With r2SCAN meta-GGA, we obtain for the yttrium rhodium phosphide YRh4P2 (P4_2/mnm) a nearest neighbours (Rh–P) of 2.40 Å and a nearest neighbours (Y–P) of 2.87 Å. With r²SCAN+rVV10, we obtain for ordered GeBr0.5Cl1.5 (C2/m) an electron mass (along b) of 0.32 m_e, an electron mass (at 9° from [101]) of 0.54 m_e and an electron mass (at 13° from [10−1]) of 2.0 m_e. With r2SCAN meta-GGA, we obtain for Na3Pb2US6 (C2/m) a distance to the next valence band of its spin of 0.01 eV. With r²SCAN+rVV10, we obtain for the indium tin telluride InSn4Te5 (R-3m) a nearest neighbours (Sn–Te) of 3.12 Å and a nearest neighbours (In–Te) of 3.14 Å. With HSE06 hybrid DFT, we obtain for CsCl-type strontia a computed band gap of 4.3 eV. Experiment gives SrO (phase not stated) a band gap of 5.7 eV (indirect, approximate). Calculations on Fe4Ir2GaGe (P-4m2) with r2SCAN meta-GGA yield a site moments (Ir) of 0.36 μB, a site moments (Ga) of -0.05 μB and a site moments (Ge) of -0.04 μB. Calculations on the barium zinc indium nitride Ba2ZnInN (P2_1/m) with r²SCAN+rVV10 yield a unscreened plasma energy of free electrons of 2.62 eV, a least unscreened plasma energy over polarisations of 1.23 eV, a lowest plasmon of 8.52 eV, a sunlight absorbed by an opaque piece of 58 %, a daylight through a 10 nm film of 43 % and a width of hyperbolic range of 0.00 eV. With r²SCAN+rVV10, we obtain for the potassium thallium beryllium chloride KTlBeCl4 (P2_1/m) a field gradient Vzz (Be) of 0.06 ×10²¹ V/m², a field gradient's asymmetry (Be) of 0.30, a quadrupole coupling size (Be) of 0.077 MHz and a highest NQR line (Be) of 0.039 MHz. With r2SCAN meta-GGA, we obtain for RuRh2Pt6 (C2/m) an elastic constant (C44) of 124 GPa, an elastic constant (C55) of 93.7 GPa, an elastic constant (C66) of 116 GPa, an elastic constant (C15) of 20.4 GPa, an elastic constant (C25) of -0.1 GPa and an elastic constant (C35) of -23.2 GPa. Calculations on the chromium titanium telluride CrTi3Te6 (R-3) with r2SCAN meta-GGA yield a plasma frequency of 1.40 eV, a rms Fermi velocity of 1.81 ×10⁵ m/s, a resistivity times mean free path of 49.0 ×10⁻¹⁶ Ω m², a lowest plasma frequency of 0.95 eV, a highest plasma frequency of 1.58 eV and a resistivity times mean free path along best axis of 38.8 ×10⁻¹⁶ Ω m². With r2SCAN meta-GGA, we obtain for ScRhZn2 (I4/mmm) a resistivity times mean free path along worst axis of 18.3 ×10⁻¹⁶ Ω m². With r2SCAN meta-GGA, we obtain for the yttrium carbide Y4C5 (Pbam) an interband ε2 (3 eV) of 6.1 and an interband ε2 (5 eV) of 5.6. With r2SCAN meta-GGA, we obtain for the francium lithium fluoride FrLiF2 (C2/c) an electrons per atom (filled shells, F 2p) of 5.9 and a band centre from the valence band top (filled shells, F 2p) of -0.65 eV. With HSE06 hybrid DFT, we obtain for KAgRe2O8 (C2/m) a computed band gap of 4.1 eV. With HSE06 hybrid DFT, we obtain for TlH2Br3 (C2/c) a computed band gap of 4.7 eV. With r²SCAN+rVV10 shifted to the HSE06 gap, we obtain for gadolinium oxynitrate (Aem2) a refractive index at long wavelengths of 1.84, an electronic permittivity of 3.39, a refractive index at 589 nm of 1.87, a birefringence at long wavelengths of 0.111, a birefringence at 589 nm of 0.120 and a Abbe number of 39. Calculations on MgPd9Al2 intermetallic (P4/mmm) with r2SCAN meta-GGA yield a permittivity at 633 nm (ε1) of -4.0 and a permittivity at 633 nm (ε2) of 28. Calculations on Pt5CuZn4 intermetallic (P4/mmm) with r2SCAN meta-GGA yield a nearest neighbours (Pt–Cu) of 2.63 Å and a nearest neighbours (Pt–Zn) of 2.63 Å. Calculations on Ag4InGa (C2/m) with r2SCAN meta-GGA yield a volume of 19 Å³/atom. With r2SCAN meta-GGA, we obtain for ScZnIn2 intermetallic (Ama2) a mean interband ε2 from 800 to 2500 nm of 47. With r2SCAN meta-GGA, we obtain for La5Ni2Au (I4/mcm) a mean Bader charge (La) of 0.97 e, a mean Bader charge (Ni) of -1.45 e and a mean Bader charge (Au) of -1.94 e. Calculations on the thallium protactinium uranium selenide Tl2PaU2Se6 (C2/m) with r²SCAN+rVV10 yield an electrons per atom (filled shells, U 6d) of 2.0, an electrons per atom (filled shells, U 5f) of 3.1, a band centre from the valence band top (filled shells, U 5f) of -0.47 eV, an electrons per atom (filled shells, Se 4p) of 4.4 and a band centre from the valence band top (filled shells, Se 4p) of -3.25 eV. Calculations on the cesium cerium plutonium telluride Cs3Ce2PuTe6 (C2/m) with r²SCAN+rVV10 yield a nearest neighbours (Pu–Te) of 3.17 Å, a nearest neighbours (Ce–Te) of 3.21 Å and a nearest neighbours (Cs–Te) of 3.80 Å. With HSE06 hybrid DFT, we obtain for LiCu2BP2O8(OH)2 (P212121) a computed least direct gap of 4.15 eV. Calculations on Rb2KAg3Bi2 intermetallic (R-3m) with r²SCAN+rVV10 shifted to the HSE06 gap yield a refractive index at long wavelengths of 2.99, an electronic permittivity of 8.96, a refractive index at 589 nm of 4.28, a birefringence at long wavelengths of 0.192, a birefringence at 589 nm of 0.604 and an onset of direct absorption at 1 per μm of 1.80 eV. With r²SCAN+U, we obtain for Sr2VO(PO4)2 (Cc) a volume of 12 Å³/atom. With r²SCAN+rVV10, we obtain for the francium americium iodide FrAmI3 (Cmcm) an electron mass (along a) of 0.24 m_e, an electron mass (along b) of 0.81 m_e and an electron mass (along c) of 2.0 m_e. With HSE06 hybrid DFT, we obtain for tetragonal strontium dicarbide (I4/mmm) a computed band gap of 3.0 eV. With r2SCAN meta-GGA, we obtain for Zr2Ti4Zn3C3 (C2/c) a states at the Fermi level of 0.50 per eV per atom. Calculations on yttrium dititanate (Cmc2_1) with r2SCAN meta-GGA yield a computed least direct gap slope with log volume of -0.99 eV and a hydrostatic bulk modulus of 151 GPa. When Y2Ti2O7 (Fd-3m) is measured, the bulk modulus is 170.7 GPa (single crystal, resonant ultrasound spectroscopy). With r2SCAN meta-GGA, we obtain for Y3Pd3Al8 intermetallic (Immm) an interband ε2 (0.5 eV) of 39, an interband ε2 (0.75 eV) of 35, an interband ε2 (1 eV) of 42, an interband ε2 (1.25 eV) of 38, an interband ε2 (1.5 eV) of 35 and an interband ε2 (2 eV) of 21. With r2SCAN meta-GGA, we obtain for La3SiO2N3 (Fmm2) an electron effective mass of 1.30 m_e.